Simulation summary

tetragonal Ge₂O₆PbSr (P4/mmm), neutral germanium-site vacancy, 30-atom cell by vdW-DF-cx (remark: doubtful: the average over energy may be far from the value at the Fermi level itself, and can even change the other way) -> electronic DOS in a window of about ±0.4 eV centered on the Fermi energy 0.077 states/eV per atom
GeSi2O6 (C2) by rigid-ion Morse (force field) -> V/N 13.7 Å³/atom
α-quartz SiO2 (P3221), (0001) surface, 12.7 Å film by DFT (r2SCAN) -> calculated minimum direct band gap 4.538 eV [experimental value: bulk SiO2 (P42/mnm): optical gap = 8.75 eV (single crystal, 290 K, optical absorption threshold)]
2H-GaS by PBE+D3(BJ) -> cell parameter a 3.591 Å, c-axis length 15.45 Å [experimental value: a = 3.587, c = 15.504 Å (2H hexagonal (beta), X-ray diffraction)]
MgCdS2, (11-20) film, about 8 Å thick ({110} on the underlying cubic axes) by DFT (PBEsol) -> calculated band gap 2.39 eV
(11-20)-oriented rhombohedral CNbOV surface (R3m), 7.6 Å film by DFT (r2SCAN) -> mean nearest-neighbour (NN) spacing 1.988 Å, film thickness t from the outermost nuclear positions 6.477 Å, shortest interatomic distance d_min 1.907 Å
(001)-oriented tetragonal Al₄Co surface (I4/m), 3.8 Å film by DFT (PBEsol) -> workfunction 4.02 eV
orthorhombic Ca₂Ge by PET-OMat-S (machine-learned potential) -> V/N 28.3 Å³/atom [experimental value: Ca2Ge (P63mc): volume = 31.39 Å³/atom (diffraction)]
monoclinic Al₃In₂P₅ (Cm), neutral aluminum-on-indium antisite (site 1 of 2), 30-atom cell, from the pure elements by DFT (PBE) (remark: doubtful: it includes the strain energy of another functional's geometry) -> defect formation energy -1.17 eV
trigonal MgO₃Zn₂ (P-3m1), aluminum at the magnesium position, under +3% of biaxial strain in the (0001) plane ({111} on the underlying cubic axes), 1 in 4 by DFT (PBEsol) -> substitution energy E_sub 0.93 eV
Mo3S4SeTe (Cm), sheet, 1 layer by PBE+D3(BJ) (remark: doubtful) -> EA 3.65 eV
(0001)-oriented trigonal Te surface (P3₁21), 13.9 Å film by PBEsol+D3(BJ) -> calculated band gap 0.00 eV [experimental value: bulk Te (P3221): band gap = 0.33 eV]